{"compound": "Ga₂BeAu₂", "space_group": "No. 164", "method": "r²SCAN", "E_form [eV/atom]": -0.1}
{"compound": "Ar₂BiMoF₆", "space_group": "No. 225", "method": "r2SCAN+U", "E_form [eV/atom]": -2.1}
{"compound": "VCrBC", "space_group": "Cmcm", "method": "r²SCAN", "bulk modulus [GPa]": 307}
{"compound": "CuMgCa", "space_group": "No. 62", "method": "GGA-PBE", "bulk modulus [GPa]": 40}
{"compound": "InK₃BrCl₃", "space_group": "No. 221", "method": "HSE", "computed minimum direct energy gap [eV]": 3.14}
{"compound": "AlMg₂SbO₆", "space_group": "No. 146", "method": "r²SCAN", "volume [Å³ per atom]": 10}
{"compound": "orthorhombic YMnO3", "space_group": "Pnma", "method": "a test of r2SCAN+U's magnetic order (no splitting calculated)", "mean AM spin splitting at the HSE06 level [eV]": 0.000}
{"compound": "Cs2NaGdCl6", "space_group": "Fm-3m", "method": "GGA-PBE", "maximum local magnetic moment [μ_B]": 6.88, "magnetisation μ0M [T]": 0.25, "E(lowest non-FM order) − E(FM) [meV per magnetic atom]": 0.0}
{"compound": "Ni₆YB₄", "space_group": "No. 187", "method": "r²SCAN", "E_form [eV/atom]": -0.3}
{"compound": "TiYO₃", "space_group": "No. 161", "method": "r²SCAN", "magnetic moment per atom [Bohr magnetons per atom]": 0.2, "lab value": "TiYO3 (orthorhombic GdFeO3-type perovskite, Pnma): saturation moment per atom 0.16 μB (single crystal, magnetometry)"}
{"compound": "BiTlCs₂Cl₆", "space_group": "No. 225", "method": "HSE", "computed minimum direct energy gap [eV]": 2.68}
{"compound": "CuBiSe₂", "space_group": "No. 166", "method": "r2SCAN+rVV10", "magnetic moment per atom [Bohr magnetons per atom]": 0.0}